Calculated properties

1. HfSnO4 (P-4m2), at p = 3 GPa: PBE (remark: without LO-TO splitting) highest zone-center phonon 678 cm⁻¹
2. LaPtBi (F-43m), keeping the LuPtBi lattice: LDA (remark: without LO-TO splitting) highest zone-center phonon 176 cm⁻¹
3. LiGaS2 (P3m1): MACE-MPA-0 (machine-learned potential) (remark: without LO-TO splitting) highest zone-center phonon 440 cm⁻¹
4. Al2AsSb (P4/mmm), at p = 2 GPa: LDA (remark: without LO-TO splitting) highest zone-center phonon 288 cm⁻¹
5. Cu3Al3N2F6 (P-4m2): PET-MAD-S 1.6 (machine-learned potential) (remark: without LO-TO splitting) highest zone-center phonon 693 cm⁻¹
6. CaGe (Cmcm): PET-OMat-S (machine-learned potential) (remark: without LO-TO splitting) highest zone-center phonon 217 cm⁻¹
7. GeSi3O8 (Cmmm): PBEsol (remark: without LO-TO splitting) highest zone-center phonon 900 cm⁻¹
8. WMoS2Se2 (P-6m2): GFN1-xTB (tight binding) (remark: doubtful: it relaxed to a cell whose proportions differ from the given one's by over 8%; without LO-TO splitting) highest zone-center phonon 398 cm⁻¹
9. Cd3SSe2 (I-4m2): SevenNet-0 (machine-learned potential) (remark: without LO-TO splitting) highest zone-center phonon 239 cm⁻¹
10. ScGa2AlN4 (Cmmm): PET-OMAD-S (machine-learned potential) (remark: without LO-TO splitting) highest zone-center phonon 651 cm⁻¹
11. Pt2CuAl (P4/mmm), +2.4% [001] uniaxial strain: MACE-MPA-0 (machine-learned potential) (remark: without LO-TO splitting) highest zone-center phonon 237 cm⁻¹
12. CdHg3STe3 (Pmm2), +1.5% [100] uniaxial strain: Stillinger-Weber (force field) (remark: without LO-TO splitting) highest zone-center phonon 324 cm⁻¹
13. B1 HfC: PBE (remark: without LO-TO splitting) highest zone-center phonon 426 cm⁻¹
14. α-Zr, +3% (10-10) biaxial strain, out-of-plane dimension fixed: PBE (remark: without LO-TO splitting) highest zone-center phonon 115 cm⁻¹
15. BaTiO2S (Pmm2), -2.4% (010) biaxial strain, out-of-plane dimension fixed: MACE-MPA-0+D3(BJ) (machine-learned potential) (remark: without LO-TO splitting) highest zone-center phonon 698 cm⁻¹
16. CsAu (Pm-3m): PBE+D3(BJ) (remark: without LO-TO splitting) highest zone-center phonon 59 cm⁻¹
17. Al2RuFeO6 (C2/m): SevenNet-l3i5 (machine-learned potential) (remark: without LO-TO splitting) highest zone-center phonon 769 cm⁻¹
18. Pt2Al3 (P-3m1), (0001)-plane biaxial strain: -2.4%: MEAM (force field) (remark: without LO-TO splitting) highest zone-center phonon 430 cm⁻¹
19. ZrNbNi2Si4 (Pmmm): PET-OMat-S (machine-learned potential) (remark: without LO-TO splitting) highest zone-center phonon 320 cm⁻¹
20. CdNi2Si (P63/mmc): SevenNet-l3i5 (machine-learned potential) (remark: without LO-TO splitting) highest zone-center phonon 365 cm⁻¹
21. Pt3NiAl4 (R3), +0.5% biaxial strain in the (0001) plane: r2SCAN (remark: without LO-TO splitting) highest zone-center phonon 366 cm⁻¹
22. rock-salt VN: r2SCAN (remark: without LO-TO splitting) highest zone-center phonon 379 cm⁻¹
23. WSSe, nanosheet, under an in-plane biaxial strain of +1.6%: r2SCAN (remark: without LO-TO splitting) highest zone-center phonon 412 cm⁻¹
24. RbO4I (F-43m): AM05 (remark: without LO-TO splitting) highest zone-center phonon 780 cm⁻¹; vs measured: RbO4I (I41/a): highest zone-centre phonon = 853.3 cm⁻¹ (powder, 293 K, Raman)
25. Li6ZnO4 (P4_2/nmc), (001)-plane biaxial strain: +1%: rigid-ion Morse (force field) (remark: without LO-TO splitting) highest zone-center phonon 724 cm⁻¹
26. CdAg2Sn (Fm-3m): PET-MAD-S 1.6 (machine-learned potential) (remark: without LO-TO splitting) highest zone-center phonon 100 cm⁻¹
27. KSnSb (P63mc): PBEsol (remark: without LO-TO splitting) highest zone-center phonon 175 cm⁻¹
28. Mg2PbZrO6 (Fm-3m): MACE-MPA-0 (machine-learned potential) (remark: without LO-TO splitting) highest zone-center phonon 835 cm⁻¹
29. cristobalite-type BAsO4: PBE (remark: without LO-TO splitting) highest zone-center phonon 925 cm⁻¹
30. Sn3PtS7Se (R3m): PET-OMAD-S (machine-learned potential) (remark: without LO-TO splitting) highest zone-center phonon 324 cm⁻¹
31. TiN, at p = 9 GPa: LDA (remark: without LO-TO splitting) highest zone-center phonon 583 cm⁻¹
32. HfV3O8 (P-4m2): MACE-MPA-0 (machine-learned potential) (remark: without LO-TO splitting) highest zone-center phonon 641 cm⁻¹